Q: What does DFT-r2SCAN give for Hg2Cu7Ta8 [I4/mmm]?
A: The mean atomic volume is 16 Å3/atom.

Task: estimate the DFT-r2SCAN result for IrMnHf2 [P4/mmm].
Answer: mean atomic volume 16 Å3/atom

Task: estimate the r2SCAN+rVV10 result for B5AsP4 [I-4m2].
Answer: mean atomic volume 12 Å3/atom

Q: What does DFT-r2SCAN give for GaAuMg [F-43m]?
A: The mean atomic volume is 20 Å3/atom.
Experimentally, GaAuMg (P-62m) has a volume of 17.62 Å³/atom (296 K, diffraction).

Task: estimate the r2SCAN+rVV10 result for V7Li2Si4S16 [P1].
Answer: mean atomic volume 18 Å3/atom

Task: estimate the DFT-r2SCAN result for Ta3Y2NdO12 [C2/c].
Answer: mean atomic volume 13 Å3/atom

Q: What does r2SCAN+rVV10 give for Ta4S9 [R3m]?
A: The mean atomic volume is 23 Å3/atom.

Q: What does DFT-r2SCAN give for W3TaB4 [Cm]?
A: The mean atomic volume is 11 Å3/atom.

Task: estimate the DFT-r2SCAN result for BaY5Sb2Te4 [P4/mmm].
Answer: mean atomic volume 32 Å3/atom

Q: What does DFT-r2SCAN give for Sn16HTe16 [I4mm] (nonmagnetic calculation)?
A: The mean atomic volume is 32 Å3/atom.

Task: estimate the DFT-r2SCAN result for W10Ba13O39 [R-3m].
Answer: mean atomic volume 14 Å3/atom

Task: estimate the DFT-r2SCAN result for Ni6TiZr5BAs5 [P2_1/m].
Answer: mean atomic volume 15 Å3/atom

Q: What does r2SCAN+U give for V4Ca6KO17 [R-3m]?
A: The mean atomic volume is 14 Å3/atom.

Q: What does DFT-r2SCAN give for CaSr4O5 [C2/m]?
A: The mean atomic volume is 16 Å3/atom.

Q: What does r2SCAN+U give for Ba2BiCuO6 [Fm-3m]?
A: The mean atomic volume is 14 Å3/atom.

Task: estimate the r2SCAN+D4 result for CdBiO2I [P4mm].
Answer: mean atomic volume 23 Å3/atom